DFT (r2SCAN) run on β-ZrNCl, (0001) plane strained biaxially by -3% finished: computed band gap = 2.07 eV [observed: unstrained ZrNCl (R-3m): band gap = 3.0 eV]
LDA (VWN) run on Ru5Si3 in Pbam, +2.4% uniaxial strain along [001] finished: computed band gap = 0.00 eV